* Ag2TeBr4I2 (I4/m): r²SCAN-L (remark: doubtful: it includes the strain energy of another functional's geometry) ΔEf -0.38 eV/atom
* Si7C (Amm2), -1% biaxial strain in the (010) plane: Tersoff (force field) cell volume per atom 16.9 Å³/atom
* Cs2CuCl (Cmcm): DFT-r2SCAN mass density 3.587 g/cm^3, avg. NN distance rNN 3.184 Å, unit-cell parameter a 5.169 Å, b lattice parameter 28.08 Å, unit-cell parameter c 4.655 Å, avg. NN distance at the Cu site (2 neighbors) 2.423 Å
* ScCuSe2 (C2/m): DFT-PBEsol modulus of rigidity (Hill average) 33.92 GPa, polycrystalline Young's modulus (Hill) 86.36 GPa, Poisson's ratio (Hill) 0.273, longitudinal wave velocity of the polycrystalline aggregate 4.424 km/s, transverse sound velocity vt of the polycrystalline aggregate 2.473 km/s
* RhGaS (Pmn21): PET-OMat-S (machine-learned potential) ΔEf -0.49 eV/atom
* diphosphorus pentaselenide (Fdd2): DFT-r2SCAN ΔEf -0.03 eV/atom
* Ag2ZnSiO4 (Pc), +0.5% uniaxial strain along [001]: r²SCAN+D3(BJ)-ATM cell volume per atom 12.9 Å³/atom [experimental value: unstrained Ag2ZnSiO4 (Pc): volume 12.98 Å³/atom (diffraction)]
* Mg3SSe2 (Immm), +2% biaxial strain in the (001) plane: PET-OMat-S (machine-learned potential) lattice thermal conductivity (κxx + κyy + κzz)/3 at 300 K 3.146 W/m-K, lattice thermal conductivity (κxx + κyy + κzz)/3 at 300 K with one isotope per element 3.167 W/m-K
* L12 FePd3 (Pm-3m), at 7.5 GPa: r²SCAN+rVV10 cell volume per atom 13.8 Å³/atom
* TiPtSSe3 (P3m1): rVV10 bulk modulus K 43 GPa
* ZnSc3Ru2 (P4/mmm): PET-OMat-S (machine-learned potential) cell volume per atom 17.5 Å³/atom
* Au3AgZn4 (R-3m), at 10 GPa: r²SCAN+SOC N(E) within ~0.2 eV of EF 0.224 states/eV per atom
* SrCaZnN2 (I4mm): DFT-PBEsol ΔEf -0.71 eV/atom
* magnesium germanium nitride (I-42d): DFT-PBEsol orientationally averaged effective hole mass (harmonic average) 0.535 m0, modulus of rigidity (Hill average) 79.40 GPa, polycrystalline Young's modulus (Hill) 203.9 GPa, C11 246.6 GPa, C12 101.8 GPa
* Li3AgCl4 (R3m), +2% biaxial strain in the (0001) plane, other dimensions held: SevenNet-l3i5 (machine-learned potential) strain-induced change in total energy 2.700 meV atom⁻¹, half-trace of the in-plane stress tensor (compression negative) 0.929 GPa
* CuGePTe (R3m): DFT-PBEsol lowest optical phonon frequency at Γ (imaginary shown as negative) 50.43 cm⁻¹
* LaNiGe (P4/nmm): DFT-PBEsol (remark: without LO-TO splitting) ω_max(Γ) 218 cm⁻¹
* germanium(IV) oxide (I41/amd): AM05 lowest optical phonon frequency at Γ (imaginary shown as negative) 190.6 cm⁻¹
* Au3Ag2 (I4/mmm): DFT-HSE06 cell volume per atom 17.6 Å³/atom
* TiVSi2C4 (Pm): DFT-r2SCAN N(E) within ~0.4 eV of EF 0.408 states/eV per atom, largest normal-mode wavenumber at the simulation cell's Brillouin-zone center 785.3 cm⁻¹, mixing energy relative to TiSi3C4 and TiV3C4 in the Pmm2 structure 83.18 meV atom⁻¹
* MgBePN3 (Cm): DFT-r2SCAN longitudinal wave velocity of the polycrystalline aggregate 9.877 km/s, transverse sound velocity vt of the polycrystalline aggregate 5.468 km/s, Debye temperature derived from elastic moduli 858.4 K
* La8Se3O (Cm): DFT (LDA) (remark: doubtful: it includes the strain energy of another functional's geometry) mixing energy relative to La2O and La2Se in the P63mc structure 33.33 meV atom⁻¹
* HfMoS3Te (P3m1), at 1 GPa: HSE12s calculated band gap Eg 0.00 eV
* Sc3CuRh2Ga3 (P-62m): PET-OMAD-S (machine-learned potential) C44 62.42 GPa, Poisson's ratio (Hill) 0.369, longitudinal wave velocity of the polycrystalline aggregate 4.630 km/s, transverse sound velocity vt of the polycrystalline aggregate 2.110 km/s, Debye temperature derived from elastic moduli 280.6 K